Simulation summary

Q: What does r2SCAN+rVV10 give for Ca2In2Se5 in P-3m1?
A: The volume per atom is 28.4 Å3/atom.

Task: estimate the r²SCAN result for Ti4Al3 in P6/mmm.
Answer: charge-current spin polarization Pj (majority spin positive) 0.00 %, minimum plasma frequency over all directions 3.01 eV, plasma frequency maximized over polarization directions 4.42 eV, ρ × λ 16.6 10⁻¹⁶ Ω m², product of bulk resistivity and mean free path along the most favourable axis 11.6 10⁻¹⁶ Ω m² and resistivity × electron MFP, worst axis 21.1 10⁻¹⁶ Ω m²

Task: estimate the Boltzmann equation in r2SCAN+rVV10 result for Ga2BiAs in I-42d (remark: without scattering by electrons).
Answer: κL,max/κL,min at 300 K (r2SCAN, BTE) 1.11, r2SCAN BTE phonon thermal conductivity κph in the direction of poorest heat conduction at 300 K 10.38 W/(m·K) and r2SCAN BTE lattice thermal conductivity at 300 K, averaged over x, y and z 11.11 W/(m·K)

Q: What does r²SCAN give for Ca3Ga2Si2 in Immm?
A: The volume per atom is 23.5 Å3/atom.

Task: estimate the r2SCAN+rVV10 result for the (011) surface of CsDyZnTe3 in Cmcm.
Answer: γ_surf 0.41 J m-2

Q: What does a Pourbaix diagram (r2SCAN, with tabulated energies of ions and oxides) give for LaCuSi in P6_3/mmc (pH: 7)?
A: The thermodynamic driving force for aqueous decomposition at pH 7 and a potential of 1.23 V is 6.08 eV per atom, the proportion of atoms other than O and H forming aqueous or gaseous species at 1.23 V and pH 7 is 67 % and the volume of O-bearing solid corrosion products normalized to the volume of material consumed (pH 7, 1.23 V) is 0.3.

Task: estimate the r2SCAN0 result for SrPbO2 in C2/c.
Answer: magnetic moment 0.00 Bohr magnetons per atom

Task: estimate the r2SCAN+rVV10 result for MgAl2Ge2O8 in P-1.
Answer: bulk modulus 95 GPa

Q: What does an optimally tuned hybrid with spin-orbit coupling give for BaGa2GeS6 in P1?
A: The theoretical band-gap energy is 4.41 eV.
When BaGa2GeS6 (trigonal, R3) is measured, the band gap is 3.23 eV.

Q: What does evGW0 give for LaIn3N4 in Cm?
A: The theoretical band-gap energy is 0.74 eV.

Task: estimate the r²SCAN result for ScZrTi2As2 in I4mm.
Answer: theoretical band-gap energy 0.00 eV

Task: estimate the r²SCAN result for Na2SiS3 in Cmc21.
Answer: volume per atom 23.9 Å3/atom